When MoK2Cl3Br3 (R3m) is calculated with DFT (PBE), the V/N is 31 Å3/atom.

When TaWCSi (R3m) is calculated with DFT (PBEsol), the V/N is 13 Å3/atom.

When SnGe2O6 (C222) is calculated with PET-OMAD-S (machine-learned potential), the V/N is 18 Å3/atom.

When Sr2TiSnO6 (Fm-3m) (-2.4% uniaxial strain along [110]) is calculated with PET-OMat-S (machine-learned potential), the V/N is 13 Å3/atom.

We ran SCAN on Nb2LiKO6 (R3m) (under biaxial strain of +0.8% in the (0001) plane) and found that its V/N is 15 Å3/atom.

We ran DFT (PBEsol) on NaInZnO2 (I4mm) (at 7.5 GPa) and found that its V/N is 13 Å3/atom.

When Pb2Cs2BrCl5 (I4/mmm) is calculated with r2SCAN meta-GGA, the V/N is 37 Å3/atom.

We ran DFT (PBEsol) on CdHgSeTe (P3m1) (-1% uniaxial strain along [0001]) and found that its V/N is 31 Å3/atom.

When ScAgSb2O7 (I-4m2) (at 2.5 GPa) is calculated with rVV10, the V/N is 14 Å3/atom.

As measured, KAsO3 (P21/c) at ambient pressure has a volume of 17.18 Å³/atom (100 K, diffraction). We ran DFT (PBE) on KAsO3 (Fd-3m) (at 8 GPa) and found that its V/N is 12 Å3/atom.

When SiC (R3m) is measured, the volume is 10.34 Å³/atom (27-layer polytype, diffraction). We ran Vashishta (force field) on 27R-SiC and found that its V/N is 10 Å3/atom.

When Ni2Fe3 (P4/mmm) is calculated with EAM (force field), the V/N is 11 Å3/atom.

When Li (P63/mmc) is measured, the volume is 21.34 Å³/atom (78 K, diffraction). We ran DFT (PBE) on hcp Li (P63/mmc) and found that its V/N is 20 Å3/atom.

When CoMg2 (P6222) is calculated with EAM (force field) (remark: doubtful: it relaxed to a cell whose proportions differ from the given one's by over 8%), the V/N is 19 Å3/atom.

When Al2SeS (R3m) is calculated with PBE+D3, the V/N is 23 Å3/atom.

As measured, unstrained AlN (P63mc) has a volume of 10.43 Å³/atom (diffraction). When wurtzite AlN (-1.5% [11-20] uniaxial strain) is calculated with DFT (PBE), the V/N is 11 Å3/atom.

When MoSSe (P-6m2) is calculated with PBE+D3(BJ), the V/N is 18 Å3/atom.

Experiment gives LuNiSb (F-43m) a volume of 20.04 Å³/atom (diffraction). We ran DFT-LDA on half-Heusler LuNiSb (F-43m) and found that its V/N is 19 Å3/atom.

When BAl2N3 (Immm) is calculated with PET-MAD-S 1.6 (machine-learned potential), the V/N is 7 Å3/atom.

We ran DFT (PBEsol) on Cd3InAlO6 (R3m) (at 10 GPa) and found that its V/N is 13 Å3/atom.

In experiments on unstrained PtHfSi (Pnma), the volume is 15.91 Å³/atom (diffraction). When PtHfSi (F-43m) (under biaxial strain of -1% in the (110) plane) is calculated with MS2, the V/N is 18 Å3/atom.

When ScIn3N4 (P3m1) is calculated with SevenNet-0 (machine-learned potential), the V/N is 16 Å3/atom.

Experimentally, CaB2SnO6 (R-3) at ambient pressure has a volume of 10.96 Å³/atom (diffraction). When nordenskiöldine (CaB2SnO6) (at 12 GPa) is calculated with DFT (PBEsol), the V/N is 10 Å3/atom.

When AgK5Te3 (P-62m) is calculated with DFT (PBEsol), the V/N is 42 Å3/atom.